[HSEsol] AlAs4B2Ga [Amm2, #38]: calculated band gap = 1.3 eV
[hybrid DFT (HSE06)] Al3Bi2InP2 [Cmm2, #35]: calculated band gap = 0.5 eV
[hybrid DFT (HSE06)] BaBrHO [P6_3mc, #186], on the lattice of SrHOBr: calculated band gap = 6.3 eV
[optB88-vdW] TiGeO4 [I-4m2], -3.6% biaxial strain in the (110) plane, other dimensions held (remark: doubtful: the cell isn't fully relaxed): calculated band gap = 2.4 eV
[hybrid DFT (HSE06)] GaGe2SbSe5 [P3m1, #156]: calculated band gap = 0.0 eV
[DFT (r2SCAN)] AsCa2Cu2N [P-6m2, #187]: calculated band gap = 0.0 eV
[B1WC] K2S2Se2SnTh [P2/m, #10]: calculated band gap = 2.1 eV
[DFT-PBEsol] NaZrPO5 [C2/c]: calculated band gap = 4.1 eV
[hybrid DFT (HSE06)] Be2P4SiSn [I-4, #82], +3% biaxial strain in the (001) plane: calculated band gap = 1.7 eV
[DFT-PBEsol] HfN3TiV [P3m1, #156], +1.6% biaxial strain in the (0001) plane: calculated band gap = 0.0 eV
[PBEsol+U] InO4V [I4_1/a, #88]: calculated band gap = 1.7 eV
[r2SCAN+rVV10] AlCo3Mn2 [Cmmm, #65], +1.5% biaxial strain in the (100) plane: calculated band gap = 0.0 eV
[hybrid DFT (HSE06)] AgCo2Ni3 [P4/mmm, #123], +1.5% biaxial strain in the (001) plane, other dimensions held: calculated band gap = 0.0 eV
[hybrid DFT (HSE06)] 3R-AlCuO2, +1.5% biaxial strain in the (10-10) plane: calculated band gap = 3.3 eV
[HISS] Ca4Fe [Pm-3m, #221]: calculated band gap = 0.0 eV
[DFT (r2SCAN)] BaS4SrZr [P2_1/m, #11]: calculated band gap = 2.8 eV
[hybrid DFT (HSE06)] In2O4Sr [P2_1, #4]: calculated band gap = 2.8 eV; vs measured: In2O4Sr (tunnel structure, Pnma): band gap = 3.6 eV
[HISS] Ge7SSe5Te [R3m]: calculated band gap = 0.6 eV
[hybrid DFT (HSE06)] Nb2NiRu [P4/mmm, #123]: calculated band gap = 0.0 eV
[M06-2X] Br8MgPb2Zn [C2/m, #12]: calculated band gap = 5.9 eV
[hybrid DFT (HSE06)] Mg4Se5Zn [R3m, #160], on the lattice of Mg4ZnS5: calculated band gap = 3.6 eV
[hybrid DFT (HSE06)] GeSc2Te [P6_3/mmc, #194], +3.6% uniaxial strain along [11-20], other dimensions held: calculated band gap = 0.0 eV
[DFT (r2SCAN)] Cd3MgS4 [P-43m, #215], -2.4% biaxial strain in the (001) plane: calculated band gap = 2.1 eV
[DFT (r2SCAN)] C6HfNb3Ta2 [P3m1, #156], on the lattice of Ta2Nb3VC6: calculated band gap = 0.0 eV
[HISS] LiRu2Si [Fm-3m]: calculated band gap = 0.0 eV
[hybrid DFT (HSE06)] In3Ni3Rh3ScY2 [Imm2, #44], -0.5% biaxial strain in the (010) plane: calculated band gap = 0.0 eV
[hybrid DFT (HSE06)] Ca3GeO8Sr3 [C2/m, #12], +3% biaxial strain in the (001) plane, other dimensions held: calculated band gap = 3.4 eV
[DFT (r2SCAN)] B2S6SnTi [R-3, #148]: calculated band gap = 0.4 eV
[DD-r2SCANH] HgCdC4N4S4 [I-4], on the lattice of HgZnC4N4S4: calculated band gap = 5.0 eV; vs measured: unstrained HgCdC4N4S4 (I-4): band gap = 3.27 eV
[LC-ωPBE] InAl4AsPSb3 [Cm]: calculated band gap = 5.5 eV
[hybrid DFT (HSE06)] HSi [P-3m1, #164]: calculated band gap = 2.8 eV
[HISS] CoGeSn [F-43m, #216]: calculated band gap = 0.0 eV